Computed values

Compound	Symmetry	System	experimental value	Theory	Remark	Result
MoVS<sub>4</sub>	P-6m2	-	-	vdW-DF-cx	doubtful: it includes the strain energy of another functional's geometry	ΔE<sub>f</sub> -1.15 eV atom⁻¹
Ru<sub>2</sub>SiP	Pmc2<sub>1</sub>	-	-	DFT (PBEsol)	-	ΔE<sub>f</sub> -0.67 eV atom⁻¹
Mg<sub>2</sub>Cu<sub>4</sub>SnSi	P-6m2	superlattice with a 1 + 1 repeat	-	MACE-MPA-0 (machine-learned potential)	-	V/N 15.5 Å³/atom
NaMgSb	P4/nmm	-	a = 4.653 Å	DFT (PBEsol)	-	calculated density 3.465 g/cm³; average distance from each atom to its closest neighbor 2.980 Å; unit-cell parameter a 4.611 Å; lattice parameter c 7.623 Å; Sb–neighbour distance averaged over the 9 closest atoms 3.148 Å
MgCdZn<sub>2</sub>S<sub>4</sub>	P3m1	superlattice with a 2 + 2 repeat	-	DFT-LDA	-	m<sub>h</sub>* (harmonic average over directions) 0.524 mₑ
FeCoSb<sub>2</sub>PS	Pm	superlattice with a 1 + 1 repeat	-	DFT (PBEsol)	-	calculated density 7.205 g/cm³; average distance from each atom to its closest neighbor 2.316 Å; unit-cell parameter a 5.049 Å; cell length b 3.258 Å; lattice parameter c 5.903 Å; lattice angle β of the conventional cell 90.24 degrees
TiClF	P6<sub>3</sub>/mmc	-	-	SCAN	doubtful	total magnetic moment per atom 0.41 μB per atom
In<sub>2</sub>NSb	P-4m2	-	-	WC	-	electronic DOS in a window of about ±0.4 eV centered on the Fermi energy 0.443 states/eV per atom